Simulation summary

B3N2P (space group I-4m2), -1% biaxial strain in the (100) plane by PBEsol → polycrystalline longitudinal elastic wave velocity vl 13.74 km s⁻¹, S-wave velocity of the polycrystalline material 8.775 km s⁻¹, Debye temperature ΘD from the average sound velocity 1468 K
half-Heusler HfNiSn by PBEsol → polycrystalline longitudinal elastic wave velocity vl 4.856 km s⁻¹, S-wave velocity of the polycrystalline material 2.804 km s⁻¹, Debye temperature ΘD from the average sound velocity 351.6 K
zinc-blende BAs, ε_[001] = +0.8%, uniaxial by PBEsol → polycrystalline longitudinal elastic wave velocity vl 7.682 km s⁻¹, S-wave velocity of the polycrystalline material 4.951 km s⁻¹, Debye temperature ΘD from the average sound velocity 677.6 K; vs lab value: unstrained BAs (zincblende, F-43m): Debye temperature 800 K
CsCl-type LuHg by PET-OMAD-S (machine-learned potential) → polycrystalline longitudinal elastic wave velocity vl 2.901 km s⁻¹, S-wave velocity of the polycrystalline material 1.454 km s⁻¹, Debye temperature ΘD from the average sound velocity 170.4 K
In1 N2 Sc1 (space group P4/mmm), +3.6% shear deformation between [001] and [110] by PBEsol → polycrystalline longitudinal elastic wave velocity vl 7.363 km s⁻¹, S-wave velocity of the polycrystalline material 4.289 km s⁻¹, Debye temperature ΘD from the average sound velocity 620.9 K
As4 B3 Ga1 (space group P-43m) by PET-OMAD-S (machine-learned potential) → polycrystalline longitudinal elastic wave velocity vl 6.332 km s⁻¹, S-wave velocity of the polycrystalline material 3.787 km s⁻¹, Debye temperature ΘD from the average sound velocity 498.2 K
C15 LaRh2 (space group Fd-3m) by PET-MAD-S 1.6 (machine-learned potential) → polycrystalline longitudinal elastic wave velocity vl 4.355 km s⁻¹, S-wave velocity of the polycrystalline material 2.068 km s⁻¹, Debye temperature ΘD from the average sound velocity 260.6 K
SiC7 (space group P-43m) by PBEsol → polycrystalline longitudinal elastic wave velocity vl 15.35 km s⁻¹, S-wave velocity of the polycrystalline material 10.01 km s⁻¹, Debye temperature ΘD from the average sound velocity 1723 K
rock-salt KH by PET-OMAD-S (machine-learned potential) → polycrystalline longitudinal elastic wave velocity vl 4.339 km s⁻¹, S-wave velocity of the polycrystalline material 2.670 km s⁻¹, Debye temperature ΘD from the average sound velocity 312.9 K
Cu2 In1 Zr1 (space group Fm-3m) by PET-OMAD-S (machine-learned potential) → polycrystalline longitudinal elastic wave velocity vl 4.580 km s⁻¹, S-wave velocity of the polycrystalline material 2.320 km s⁻¹, Debye temperature ΘD from the average sound velocity 307.5 K
Al1 Cu1 Ti1 W1 (space group F-43m) by PET-MAD-S 1.6 (machine-learned potential) → polycrystalline longitudinal elastic wave velocity vl 4.666 km s⁻¹, S-wave velocity of the polycrystalline material 1.914 km s⁻¹, Debye temperature ΘD from the average sound velocity 263.6 K
Al3 B1 P4 (space group P-43m) by PET-OMAD-S (machine-learned potential) → polycrystalline longitudinal elastic wave velocity vl 8.142 km s⁻¹, S-wave velocity of the polycrystalline material 4.541 km s⁻¹, Debye temperature ΘD from the average sound velocity 574.5 K
CdAl2O4 (space group Fd-3m), on the lattice of ZnAl2O4 by PET-OMat-S (machine-learned potential) → polycrystalline longitudinal elastic wave velocity vl 7.886 km s⁻¹, S-wave velocity of the polycrystalline material 3.194 km s⁻¹, Debye temperature ΘD from the average sound velocity 503.8 K
Lu1 Pd2 Sn1 (space group Fm-3m) by PET-OMAD-S (machine-learned potential) → polycrystalline longitudinal elastic wave velocity vl 3.738 km s⁻¹, S-wave velocity of the polycrystalline material 1.640 km s⁻¹, Debye temperature ΘD from the average sound velocity 209.8 K; vs lab value: Debye temperature 246 K (cubic L21 Heusler, ceramic, calorimetric, relaxation calorimetry)
gray tin (Sn) by PET-OMAD-S (machine-learned potential) → polycrystalline longitudinal elastic wave velocity vl 3.424 km s⁻¹, S-wave velocity of the polycrystalline material 1.805 km s⁻¹, Debye temperature ΘD from the average sound velocity 184.0 K; vs lab value: Debye temperature 210 K (gray); Sn (I41/amd): transverse speed of sound 1.67 km/s (298 K); Sn (phase not stated): longitudinal speed of sound 3.32 km/s (bulk (plate) velocity)
Ga2 Li1 (space group Fm-3m) by PET-MAD-S 1.6 (machine-learned potential) → polycrystalline longitudinal elastic wave velocity vl 3.321 km s⁻¹, S-wave velocity of the polycrystalline material 1.417 km s⁻¹, Debye temperature ΘD from the average sound velocity 185.9 K
Al1 In1 N2 (space group P3m1), (10-10) biaxial strain, ε = -3.6% by PBEsol → polycrystalline longitudinal elastic wave velocity vl 7.091 km s⁻¹, S-wave velocity of the polycrystalline material 3.515 km s⁻¹, Debye temperature ΘD from the average sound velocity 507.9 K
LaSnPb2 (space group P4/mmm) by WC → polycrystalline longitudinal elastic wave velocity vl 3.043 km s⁻¹, S-wave velocity of the polycrystalline material 1.601 km s⁻¹, Debye temperature ΘD from the average sound velocity 174.0 K
antifluorite Na2S (space group Fm-3m), +1% biaxial strain in the (001) plane by PBEsol → polycrystalline longitudinal elastic wave velocity vl 5.283 km s⁻¹, S-wave velocity of the polycrystalline material 3.110 km s⁻¹, Debye temperature ΘD from the average sound velocity 359.9 K
B6 Hf1 V2 (space group R-3m) by PBEsol → polycrystalline longitudinal elastic wave velocity vl 8.835 km s⁻¹, S-wave velocity of the polycrystalline material 5.552 km s⁻¹, Debye temperature ΘD from the average sound velocity 893.7 K
Al2 Li1 Ru1 (space group Fm-3m) by PET-OMAD-S (machine-learned potential) → polycrystalline longitudinal elastic wave velocity vl 6.171 km s⁻¹, S-wave velocity of the polycrystalline material 3.332 km s⁻¹, Debye temperature ΘD from the average sound velocity 467.2 K
bromargyrite (AgBr), 2 GPa by PET-OMAD-S (machine-learned potential) → polycrystalline longitudinal elastic wave velocity vl 3.234 km s⁻¹, S-wave velocity of the polycrystalline material 1.203 km s⁻¹, Debye temperature ΘD from the average sound velocity 145.0 K; vs lab value: AgBr (Fm-3m) at ambient pressure: longitudinal speed of sound 2.9 km/s, Debye temperature 144 K (298 K, calorimetric, room temperature fit)
Ag1 Y1 (space group Pm-3m) by PET-OMAD-S (machine-learned potential) → polycrystalline longitudinal elastic wave velocity vl 3.834 km s⁻¹, S-wave velocity of the polycrystalline material 1.971 km s⁻¹, Debye temperature ΘD from the average sound velocity 231.2 K
antiperovskite Sc3BPb by PBEsol → polycrystalline longitudinal elastic wave velocity vl 5.504 km s⁻¹, S-wave velocity of the polycrystalline material 3.455 km s⁻¹, Debye temperature ΘD from the average sound velocity 418.2 K
Heusler HfPd2Al (space group Fm-3m), at 8 GPa by PET-OMAD-S (machine-learned potential) → polycrystalline longitudinal elastic wave velocity vl 4.567 km s⁻¹, S-wave velocity of the polycrystalline material 1.669 km s⁻¹, Debye temperature ΘD from the average sound velocity 227.2 K; vs lab value: HfPd2Al (Fm-3m) at ambient pressure: Debye temperature 182 K (polycrystal, calorimetric, T³ term of the low-temperature heat capacity)
B2 GaRu (space group Pm-3m) by PET-OMAD-S (machine-learned potential) → polycrystalline longitudinal elastic wave velocity vl 5.537 km s⁻¹, S-wave velocity of the polycrystalline material 2.903 km s⁻¹, Debye temperature ΘD from the average sound velocity 407.6 K
Pb (space group Fm-3m), 1 GPa by PET-OMAD-S (machine-learned potential) → polycrystalline longitudinal elastic wave velocity vl 2.183 km s⁻¹, S-wave velocity of the polycrystalline material 0.876 km s⁻¹, Debye temperature ΘD from the average sound velocity 95.78 K; vs lab value: Pb (Fm-3m) at ambient pressure: longitudinal speed of sound 2.21 km/s, transverse speed of sound 700 m/s, or 0.7 km/s (rolled), Debye temperature 105 K (compiled low-temperature limit)
B3 Ga1 P4 (space group P-43m) by PBEsol → polycrystalline longitudinal elastic wave velocity vl 9.122 km s⁻¹, S-wave velocity of the polycrystalline material 5.690 km s⁻¹, Debye temperature ΘD from the average sound velocity 783.9 K
epsilon-CoSi, 3 GPa by PET-OMAD-S (machine-learned potential) → polycrystalline longitudinal elastic wave velocity vl 7.649 km s⁻¹, S-wave velocity of the polycrystalline material 4.244 km s⁻¹, Debye temperature ΘD from the average sound velocity 644.7 K; vs lab value: CoSi (P213) at ambient pressure: Debye temperature 625 K (single crystal, from elastic constants, from measured low-temperature elastic constants)
As1 Ca3 Cl3 (space group Pm-3m), in the unit cell of Ca3PCl3 by PET-MAD-S 1.6 (machine-learned potential) → polycrystalline longitudinal elastic wave velocity vl 5.575 km s⁻¹, S-wave velocity of the polycrystalline material 3.312 km s⁻¹, Debye temperature ΘD from the average sound velocity 367.4 K
Be1 S2 Zn1 (space group P3m1), ε_[0001] = +2%, uniaxial by PBEsol → polycrystalline longitudinal elastic wave velocity vl 6.421 km s⁻¹, S-wave velocity of the polycrystalline material 3.626 km s⁻¹, Debye temperature ΘD from the average sound velocity 468.4 K
rock-salt SnTe (space group Fm-3m) by PBEsol → polycrystalline longitudinal elastic wave velocity vl 3.669 km s⁻¹, S-wave velocity of the polycrystalline material 2.154 km s⁻¹, Debye temperature ΘD from the average sound velocity 226.1 K; vs lab value: longitudinal speed of sound 3.23 km/s (298 K), transverse speed of sound 1838 m/s, Debye temperature 132 K (cubic)